NiAs-type MnO (space group P63/mmc) was studied in HSE06, where its heat of formation equals -1.79 eV per atom. In experiments on MnO (Fm-3m), the formation enthalpy is -385.2 kJ/mol (powder, tabulated thermochemical value). Within r2SCAN, a (111) slab of Mn2Be (space group I4/mcm, No. 140) is found to have a surface energy per unit area of 2.33 J/m2.